Computed values

With r2SCAN+U, we obtain for Cr4SiSe8 [F-43m] an atomic volume of 22.0 Å^3/atom.
With DFT-r2SCAN, we obtain for Na2PdH2 (sodium palladium hydride) [I4/mmm] an atomic volume of 14.1 Å^3/atom.
Calculations on ZnBe2S3 (zinc beryllium sulfide) [Fdd2] with DFT-r2SCAN yield an atomic volume of 16.1 Å^3/atom.
Calculations on Ba5In4Sb6 (barium indium antimonide) [Pmmn] with r2SCAN+rVV10 yield an atomic volume of 36.6 Å^3/atom. Measurements on it find a volume of 36.12 Å³/atom (120 K, diffraction).
With HSE06+D3, we obtain for Sb2TeSe2 [R-3m] an atomic volume of 26.9 Å^3/atom. Experiment gives Sb2TeSe2 (R3m) a volume of 28.79 Å³/atom (diffraction).
With DFT-r2SCAN, we obtain for Ti2AlGe3 (titanium aluminum germanide) [Pmmn] an atomic volume of 15.9 Å^3/atom.
With DFT-r2SCAN, we obtain for Ho3N2Se [P63/mmc] an atomic volume of 17.0 Å^3/atom.
With r2SCAN+rVV10, we obtain for ordered InAs0.875P0.125 [F-43m] an atomic volume of 27.8 Å^3/atom.
Calculations on the Sr-Pt-Ga compound Sr2PtGa [Amm2] with DFT-r2SCAN yield an atomic volume of 29.0 Å^3/atom.
Calculations on Sr4LaTi5O15 [C2/m] with r2SCAN+rVV10 yield an atomic volume of 11.9 Å^3/atom.
With DFT-r2SCAN, we obtain for the Ti-Nb-In compound Ti4NbIn3 [P4/mmm] an atomic volume of 18.5 Å^3/atom.
Calculations on Mg2CdSe3 [Cc] with DFT-HSE06 yield an atomic volume of 27.2 Å^3/atom.
Calculations on Ni4SnAs3 [Imm2] with DFT-r2SCAN yield an atomic volume of 14.7 Å^3/atom.
With DFT-r2SCAN, we obtain for CaCe2N3 (calcium cerium nitride) [C2/m] an atomic volume of 16.1 Å^3/atom.
Calculations on ThTiO4 [I41/a] with DFT-r2SCAN yield an atomic volume of 13.1 Å^3/atom.
Calculations on Sc5SiSe5 [Cm] with DFT-r2SCAN yield an atomic volume of 22.1 Å^3/atom.